{"formula": "monoclinic Na2In2GeS6", "sg": "Cc", "xc": "LDA", "computed bandgap [eV]": 2.10, "experiment": "band gap = 3.17 eV (powder, 298 K, UV-vis diffuse reflectance)"}
{"formula": "β-NaFeO2", "xc": "r2SCAN+U", "computed bandgap [eV]": 3.57}